Simulation summary

Co₆MoTi in P6̄m2, #187, at 8 GPa by DFT (LDA) -> D(E) averaged from about 0.2 eV below to about 0.2 eV above EF 0.908 states/eV per atom
C2HCl5 in Pnma, +2.4% uniaxial strain along [001] by HSE06+D3(BJ) -> conduction-band effective mass 1.81 m_e
PtMnGe in P6₃/mmc, #194 by DFT-PBEsol -> lowest zone-centre optic mode frequency (negative when imaginary) 57.80 cm-1
ZrGd₃O in P4̄m2, #115 by DFT (r2SCAN) -> E_form -1.12 eV per atom
nickel(II) orthosilicate spinel by TASK -> largest local magnetic moment (spin contribution) 1.733 μB [lab value: Ni2SiO4 (Pnma): ordered moment 2.08 μB (for Ni, the larger of two sites' moments, at 2 K, by neutron diffraction, on a powder)]
Bi2CN2O2 in P-3m1 by DFT (r2SCAN) -> conduction-band effective mass 0.67 m_e
GaHg₂PtGd₄ in Pmmm, #47, -2.25% uniaxial strain along [010], other dimensions held by HISS -> D(E) averaged from about 0.2 eV below to about 0.2 eV above EF 0.517 states/eV per atom, near-EF spin polarization 27.19 %, largest local magnetic moment (spin contribution) 7.172 μB, ΔE vs. the undeformed cell 4.237 meV/atom, tension-positive uniaxial stress -2.278 GPa
TlKO in C2/m, #12, -3.6% uniaxial strain along [010] by WC -> mean atomic volume 22.9 Å³/atom [lab value: unstrained TlKO (C2/m): volume 23.41 Å³/atom (diffraction)]